First-principles data

GGA-PBEsol run on HfTaCN (space group R3m), neutral C-on-N antisite, 28-atom cell, from the pure elements (remark: doubtful: it includes the strain energy of another functional's geometry) finished: E_f = 1.32 eV
GGA-PBEsol run on Al₄PN₃, sheet (remark: doubtful: the cell and its end members may not have kept one structure) finished: alloy formation energy referenced to the corresponding AlN and AlP sheets = 173.8 meV atom⁻¹
GGA-PBE run on cubic ordered InAs₀.₂₅P₀.₇₅ (space group P4̄3m) finished: calculated highest occupied to lowest unoccupied eigenvalue gap = 0.178 eV
GGA-PBE run on PbSnSTe (space group R3m), (11-20) surface, 6.6 Å film finished: surface energy σ = 0.33 J/m^2
PET-OMAD-S (machine-learned potential) run on triclinic ZnHg₂Te₃ (space group P1), Bi incorporated on the Te sublattice (site 3 of 6), 1-in-12 replacement finished: substitution energy E_sub = 1.25 eV
GGA-PBEsol run on trigonal TiZrHfN₃ (space group P3m1), neutral missing Ti atom, vs. pure elements, 24 atoms/cell finished: E_f = 3.59 eV
MACE-MPA-0+D3(BJ) (machine-learned potential) run on orthorhombic ordered Cd₀.₅Zn₀.₅O (space group Pmc2₁) finished: mean atomic volume = 14.2 A^3/atom
SCAN run on Rh2CdPb3 (space group Fmm2) finished: density of states N(E) averaged over approximately E_F ± 0.4 eV = 0.523 states/eV per atom
MACE-MPA-0 (machine-learned potential) run on Ti2HfCN2 (space group Imm2), neutral Hf vacancy, 30-atom cell, from the pure elements finished: E_f = 4.89 eV
HSE06@PBE run on (1 0 0)-oriented orthorhombic AlGa₂AsSb₂ surface (space group Imm2), t_film = 4.3 Å finished: calculated energy band gap = 1.37 eV
rev-vdW-DF2 run on trigonal CrSeTe (space group P3m1), sheet, 1 layer thick finished: mean nearest-neighbour (NN) spacing = 2.541 Å, thickness between the outermost atoms = 3.165 Å, lattice parameter a = 3.537 Å
r2SCAN meta-GGA run on half-Heusler TaFeSb (space group F-43m), neutral Fe vacancy, 24-atom cell finished: net spin magnetization integrated over the cell = 2 Bohr magnetons, largest local spin magnetic moment μ_spin = 0.470 Bohr magnetons
GGA-PBEsol run on ordered W₀.₅Mo₀.₅S₂, Bi incorporated on the Mo sublattice in a sheet, 16.7% Bi substitution finished: thickness between the outermost atoms = 3.163 Å, ⟨d_NN⟩ (dopant site, 6-fold coordination) = 2.676 Å, relative change in area per atom = 5.032 %
PET-OMat-S (machine-learned potential) run on Ti4Ni3PtSi4 (space group P-43m) finished: G_VRH = 87.66 GPa, polycrystalline Young's modulus (Hill) = 221.5 GPa, ω_max(Γ) of the simulation cell = 396.7 cm-1, mixing energy relative to TiNiSi and TiPtSi in the F4̄3m structure = 9.813 meV atom⁻¹, Voigt-Reuss-Hill Poisson ratio ν_VRH = 0.264, longitudinal wave velocity of the polycrystalline aggregate = 6.652 km s⁻¹
PBE+D3(BJ) run on orthorhombic LaTbTe₆ (space group Amm2), sheet, 1 layer thick (remark: not the ground state; doubtful) finished: vacuum work function = 4.81 eV
DFT-LDA run on cubic K₂SiF₆ (space group Fm3̄m), Rb incorporated on the K sublattice, 1-in-8 replacement finished: substitution energy E_sub = 0.05 eV
GGA-PBEsol run on ε-W₂C, B incorporated on the C sublattice (site 1 of 2), 1-in-9 replacement finished: density of states N(E) averaged over approximately E_F ± 0.4 eV = 0.535 states/eV per atom
GGA-PBE run on (0 0 1)-oriented monoclinic Ni₂BaAs₂ surface (space group C2/m), t_film = 11.7 Å finished: vacuum work function = 4.13 eV
GGA-PBEsol run on trigonal Zn₆S₅Se (space group P3m1), Cl incorporated on the S sublattice (site 3 of 5), 1-in-20 replacement finished: lattice parameter a = 3.838 Å, ⟨d_NN⟩ (dopant site, 4-fold coordination) = 2.512 Å
PBE+D3(BJ) run on trigonal ordered In₀.₂₅Ga₀.₇₅Te₀.₅Se₀.₅ (space group P3m1), neutral Ga-on-Te antisite defect (site 1 of 2), vs. pure elements, 32 atoms/cell finished: E_f = 2.04 eV
PET-MAD-S 1.6 (machine-learned potential) run on cubic Cs₂GeF₆ (space group Fm3̄m) finished: mean atomic volume = 20.1 A^3/atom [experiment: volume = 20.18 Å³/atom (diffraction)]
HSE06 hybrid DFT run on ScAlN2 (space group Pmmn), (010) surface, 10.9 Å film finished: calculated lowest direct bandgap = 2.294 eV
SevenNet-l3i5 (machine-learned potential) run on Mg4Cd3O7 (space group C2/m) finished: G_VRH = 65.42 GPa, polycrystalline Young's modulus (Hill) = 169.6 GPa, ω_max(Γ) of the simulation cell = 541.8 cm-1, Voigt-Reuss-Hill Poisson ratio ν_VRH = 0.296, longitudinal wave velocity of the polycrystalline aggregate = 6.333 km s⁻¹, v_t (polycrystal) = 3.406 km s⁻¹
DFT-LDA run on khatyrkite (CuAl₂), (1 0 0) facet, t_film = 5.9 Å finished: mean nearest-neighbour (NN) spacing = 2.455 Å, separation of the film's two opposite outermost atomic planes = 4.741 Å, shortest interatomic distance = 2.373 Å